At the PBEsol level, Cd1 S5 Se1 Zn5 [P3m1] shows a direction-averaged hole mass m_h (harmonic mean) of 0.413 mₑ, a Voigt–Reuss–Hill shear modulus of 28.61 GPa, an aggregate Young's modulus Y (VRH) of 75.76 GPa, an elastic stiffness constant C11 of 110.0 GPa and an elastic stiffness constant C12 of 54.30 GPa.
At the GAM level, Ni1 P2 Si1 [P-4m2] (-0.5% isotropic strain within the (001) plane) shows a volume per atom of 16.7 Å^3/atom.
According to rVV10, C16H14IN3S2 [P1] (remark: doubtful) has a direction-averaged hole mass m_h (harmonic mean) of 6.033 mₑ.
According to PET-OMat-S (machine-learned potential), As3 Na1 Zn4 [R-3m] (ε_[11-20] = -1.6%, uniaxial) has a volume per atom of 21.0 Å^3/atom. As measured, unstrained As3 Na1 Zn4 (R-3m) has a volume of 20.61 Å³/atom (200 K, diffraction).
At the PET-OMat-S (machine-learned potential) level, K1 Li2 Na1 Rb4 Te4 [I-42m] shows a bulk modulus B_0 of 15 GPa.
At the PET-OMAD-S (machine-learned potential) level, Ni1 Pd1 Sn2 [P2_1/m] (P = 6 GPa) shows a volume per atom of 16.7 Å^3/atom.
According to optB86b-vdW, Ir1 Ta7 [Im-3m] has an electronic density of states near the Fermi level (within about 0.2 eV) of 0.917 states/eV per atom, a Voigt–Reuss–Hill shear modulus of 54.45 GPa, an aggregate Young's modulus Y (VRH) of 151.1 GPa, an elastic stiffness constant C11 of 314.5 GPa, an elastic stiffness constant C12 of 177.9 GPa and an elastic stiffness constant C44 of 46.75 GPa.
According to HSE06, Pt1 S4 Sn1 [P2/m] has a calculated lowest direct band-gap energy E_dir of 2.194 eV and a direction-averaged hole mass m_h (harmonic mean) of 0.690 mₑ.
According to LDA, Cd2 Hg1 S1 Se2 [P-3m1] has an electronic density of states near the Fermi level (within about 0.2 eV) of 0.368 states/eV per atom.
At the r2SCAN+D3(BJ) level, Br3 I3 P2 [P-6] (P = 3 GPa) shows a calculated band gap of 0.00 eV.
According to r2SCAN, Pt3AgIn2 [P4/mmm] has a bulk modulus B_0 of 162 GPa.
According to OFR2, Ga5 Hf3 [Pmmm] has an electronic density of states near the Fermi level (within about 0.2 eV) of 0.457 states/eV per atom.
According to RPA@r2SCAN, Ti3AlC [Pm-3m] has a formation energy from the elements of -0.62 eV per atom.
At the r2SCAN+SOC level, Bi2 K1 Pb2 Rb1 [P3m1] shows a calculated band gap of 0.00 eV.
At the N12 level, C1 Sr3 [Cmme] shows an electronic density of states near the Fermi level (within about 0.2 eV) of 1.075 states/eV per atom.
According to PBEsol, FePd9Zn2 [P4/mmm] has a calculated band gap of 0.00 eV.
At the r2SCAN level, Cd1 Cu2 Hf1 Se4 [I-42m] (ε_[001] = +0.5%, uniaxial) shows a volume per atom of 24.4 Å^3/atom.
At the r2SCAN level, Al1 Nb1 Pd2 [P6_3/mmc] shows a crystal density of 8.573 g/cm³, an average distance from each atom to its closest neighbor of 2.606 Å, a lattice parameter along the a axis of 4.248 Å, a cell length c of 8.246 Å and an average nearest-neighbor distance at the 8-coordinate Nb site of 2.794 Å.
According to sX-LDA, Ba1 Pb4 Se5 [Immm] has a calculated band gap of 1.28 eV.
At the SevenNet-0 (machine-learned potential) level, Ir1 Mn3 [P6_3/mmc] shows a volume per atom of 11.8 Å^3/atom.
According to HISS, Ti2PtSe6 [C2/m] (at 1.5 GPa) (remark: doubtful) has a calculated band gap of 0.35 eV.
At the LDA level, As1 Cr1 Mn1 [P4/nmm] (remark: doubtful) shows an electronic density of states near the Fermi level (within about 0.2 eV) of 1.170 states/eV per atom, a spin polarisation near the Fermi level of 2.74 %, a largest on-site spin moment of 2.111 Bohr magnetons, a MAE (positive for easy axis) of -0.081 meV per atom, a uniaxial magnetocrystalline anisotropy constant K_u (positive for easy axis) of -0.991 MJ/m³ and a μ_orb of the most magnetic element of 0.023 Bohr magnetons. In experiments on As1 Cr1 Mn1 (Cu2Sb type, P4/nmm), the ordered moment is 3.14 μB (for Mn, M(II) site, mainly Mn).
At the SOGGA level, V4InAlC2 [P-6m2] (at 6 GPa) shows a volume per atom of 11.9 Å^3/atom.
According to SOGGA, P6 V5 [Cmmm] (remark: doubtful: it includes the strain energy of another functional's geometry) has a formation energy from the elements of -0.43 eV per atom.